As measured, ZnCN2 (I-42d) has a band gap of 4.32 eV (indirect gap). zinc cyanamide [R-3m] was studied in vdW-DF3-opt1, where its calculated electronic band gap equals 1.96 eV.
Within HSE, HgZnSe2 [Cm] is found to have a calculated electronic band gap of 0.81 eV.